DFT results

Compound & Symmetry & System & Functional & Result & experimental value \\
\hline
Li3Si2 & R-3m & - & r2SCAN+rVV10 & formation enthalpy -0.07 eV per atom & - \\
Cs2PdI6 & I4/mmm & - & r2SCAN+rVV10 & formation enthalpy -0.92 eV per atom & - \\
tetragonal PdO & P42/mmc & - & r2SCAN+rVV10 & ρ 8.22 g cm⁻³; decomposition energy ΔE_d (compound minus competing phases) -124 meV per atom; cohesive energy of the solid 4.26 eV per atom & density 8.3 g/cm³ (tetragonal, 298 K), cohesive energy 741 kJ/mol, or 3.84 eV per atom (heats of formation) \\
NaSnN & P63mc & - & rev-vdW-DF2 & ρ 4.84 g cm⁻³; decomposition energy ΔE_d (compound minus competing phases) 19 meV per atom & - \\
Na2SnTeO6 & P21/c & - & r2SCAN & ρ 5.65 g cm⁻³; decomposition energy ΔE_d (compound minus competing phases) 43 meV per atom; cohesive energy of the solid 4.11 eV per atom & - \\
PdCl2 (palladium dichloride) & Pnnm & - & HSE06 & calculated energy gap 2.40 eV & - \\
Cu3VTe3Se & R3m & - & r2SCAN & formation enthalpy -0.37 eV per atom & - \\
Rb3TaSe4 & Pnma & - & DD-r2SCANH with spin-orbit coupling & minimum direct energy gap less the fundamental gap with the dielectric-dependent hybrid DD-r²SCANH 0.00 eV & - \\
BeO & Pbam & carriers: holes & full matrix elements in PBEsol, on HSE06's bands & full-matrix-element hole mobility 120 cm2/V·s & - \\
HfNI (hafnium nitride iodide) & Pmmn & - & r2SCAN with spin-orbit coupling & r2SCAN spin splitting at the valence band maximum 0.000 meV; Rashba spin-orbit coupling strength at the top of the valence band in r2SCAN 0.00 eV Å; CB-edge spin splitting Δ_c from r2SCAN 0.000 meV; r²SCAN conduction-band-edge Rashba constant 0.00 eV Å; valley splitting at the valence band maximum (r2SCAN) 0.000 meV & - \\
Zr3Ir & I-42m & - & r2SCAN & volume 20.8 Å^3/atom & volume 20.59 Å³/atom (diffraction) \\
LiSc2O3 & P-3m1 & - & PBEsol & ρ 3.91 g cm⁻³; DOS at the Fermi level 0.22 per eV per atom & - \\
PtBeZn & Cmcm & element: Be & a learned potential, harmonic, on a structure that the potential relaxed and DFT didn't & lowest Γ-point optical phonon frequency from a machine-learned potential (negative if imaginary) 69 cm⁻¹; maximum phonon frequency at Γ from a machine-learned interatomic potential (no NAC) 633 cm⁻¹; minimum phonon frequency over cell-doubling q-points with a machine-learned interatomic potential (negative values denote imaginary frequencies) -27 cm⁻¹; MLIP minimum phonon frequency ω_min (negative if imaginary, otherwise 0) -27 cm⁻¹; MLIP maximum phonon frequency 649 cm⁻¹ & - \\
LiTa2S4 & P-3m1 & - & r2SCAN & volume 17.7 Å^3/atom & - \\
Sc2O2S & P63/mmc & - & mBJ & calculated E_g^dir − E_g (mBJ) 0.52 eV & - \\
half-Heusler HfPtSn & - & - & r2SCAN & static k value 18.7 & - \\
InTiNbO6 & P42nm & - & evGW0 & calculated energy gap 3.99 eV & - \\
CuSiBO4 & I-4 & - & r2SCAN & volume 10.0 Å^3/atom & - \\
ordered BaHf0.875Ti0.125O3 & P4mm & - & r2SCAN & static k value 42.0 & - \\
BaAu4Si & P6/mmm & - & a learned potential, quasi-harmonic to first order, on a structure that the potential relaxed and DFT didn't & direction-averaged linear CTE at 300 K (MLIP) 16.2 ppm/°C; average Grüneisen parameter at 300 K from a machine-learning potential 2.42; thermal pressure coefficient αK_T at 300 K (MLIP) 4.63 MPa/K; α_a(300 K) from a machine-learned interatomic potential 21.4 ppm/°C; b-axis CTE at 300 K (ML potential) 21.4 ppm/°C; thermal expansion coefficient along the c axis at 300 K from a machine-learned potential 5.7 ppm/°C & - \\
Tm3Ga2Ge3 & Cmcm & - & a learned potential, quasi-harmonic to first order, on a structure that the potential relaxed and DFT didn't & direction-averaged linear CTE at 300 K (MLIP) 13.9 ppm/°C; mean linear thermal expansion coefficient from 300 to 1000 K predicted by a machine-learning potential 14.3 ppm/°C; average Grüneisen parameter at 300 K from a machine-learning potential 1.74; thermal pressure coefficient αK_T at 300 K (MLIP) 3.51 MPa/K; α_a(300 K) from a machine-learned interatomic potential 14.6 ppm/°C; b-axis CTE at 300 K (ML potential) 13.8 ppm/°C & - \\
Sr3Nb6Si4O26 & P31m & - & at 0 K, r2SCAN & maximum r_ij^S 43.01 pm/V; clamped n³r along the optimal direction 385.3 pm/V; maximum clamped n³r/ε (ε along the applied field) 14.03 pm/V & - \\
RbScBrCl2 & Cmcm & - & r2SCAN+rVV10 & volume 27.7 Å^3/atom & - \\
Rb2Po2O5 & Pba2 & - & HSE06 with spin-orbit coupling & HSE06 conduction-band-edge Rashba constant 2.50 eV Å; single-axis share of the spin texture at the conduction band minimum in HSE06 86 %; overall single-axis fraction of the CBM spin texture (HSE06) 63 %; valley splitting energy at the top of the valence band with the HSE06 hybrid functional 0.000 meV; HSE06 lowest direct band gap minus fundamental band gap, both including spin–orbit coupling 0.01 eV & - \\